Computed values

CaCuO2 (space group Cmmm), P = 4 GPa | DFT-PBEsol | theoretical electronic band gap: 0.00 eV; vs measured: CaCuO2 (P4/mmm) at ambient pressure: band gap = 1.5 eV
In4TeS3 (space group C2/m), Cm ordering, 50% unlike pairs | DFT-HSE06 | theoretical electronic band gap: 1.71 eV
Ga7AsSb6 (space group I-4m2) | HISS+SOC | theoretical direct gap E_g,dir: 0.779 eV
PdAg2O (space group Cmcm) | DFT-PBEsol | density of states within about 0.2 eV of the Fermi energy: 0.250 states/eV per atom
Nb5Ir (space group Cmmm) | MACE-MPA-0 (machine-learned potential) | softest optical mode frequency at q = 0 (negative if unstable): 109.9 cm-1
CsCoCl3 (space group P6_3/mmc) | DFT (LDA) | total magnetic moment per atom: 0.60 μB/atom
PtCo2CuRuAl5 (space group Cm) | DFT-r2SCAN | lattice parameter a: 12.01 Å | unit cell dimension b: 4.008 Å | unit-cell parameter c: 6.869 Å | mass per unit volume: 7.344 g/cm3 | average nearest-neighbour interatomic distance: 2.442 Å | interaxial angle β in the conventional cell: 123.1 °
TiSi2O6 (space group C2), +3.6% uniaxial strain parallel to [010] | DFT-r2SCAN (remark: doubtful) | electron effective mass m*: 4.88 m_0
PbFBr (space group Cmcm), starting from the Cmcm structure | r2SCAN+rVV10 | mean atomic volume: 26.5 Å³/atom; vs measured: PbFBr (P4/nmm): volume = 22.10 Å³/atom (diffraction)
BaScGa2O6 (space group R-3) | OFR2 | mean atomic volume: 14.8 Å³/atom
Rh2Al3 (space group P-3m1) | DFT-r2SCAN | formation energy from the elements: -0.89 eV atom⁻¹
CuGaSiTe4 (space group I-4) | DFT (LDA) | theoretical electronic band gap: 0.99 eV
Gd2NiAl4Si2 (space group I4/mmm) | DFT-PBEsol | lattice parameter a: 4.089 Å | unit-cell parameter c: 19.16 Å | mass per unit volume: 5.568 g/cm3 | average nearest-neighbour interatomic distance: 2.600 Å
HfCoSi (space group Pnma) | DFT-r2SCAN | mean atomic volume: 14.2 Å³/atom
Ir2CoAl4 (space group P4/mmm) | DFT-PBEsol | theoretical electronic band gap: 0.00 eV
Sr3Sc2O7 (space group I4/mmm), (001) in-plane biaxial strain of +0.75% | DFT-r2SCAN | out-of-plane strain normal to (001): -0.422 %
Al3P2As (space group C2/c) | DFT-PBEsol | density of states within about 0.4 eV of the Fermi energy: 0.338 states/eV per atom | energy relative to the Immm ordering: 0.987 meV per atom
MgZn3Se4 (space group P3m1) | DFT-PBEsol | formation energy from the elements: -0.79 eV atom⁻¹
Mo3VS2Se6 (space group P3m1), lattice fixed to that of Hf3VS2Se6 | r2SCAN+rVV10 | total magnetic moment per atom: 0.13 μB/atom
CsGaTe2 (space group Ama2) | DFT-PBEsol | formation energy from the elements: -0.66 eV atom⁻¹
Rb2LiNiF6 (space group Fm-3m), nonmagnetic calculation | AM05 | theoretical electronic band gap: 0.00 eV
HfNb2Ta6C6 (space group Immm) | DFT-r2SCAN | formation energy from the elements: -0.72 eV atom⁻¹
CaAgAs2 (space group P4/nmm) | DFT-PBEsol | softest optical mode frequency at q = 0 (negative if unstable): -214.9 cm-1
Ti5W4 (space group I4/mmm) | BEEF-vdW | density of states within about 0.2 eV of the Fermi energy: 1.463 states/eV per atom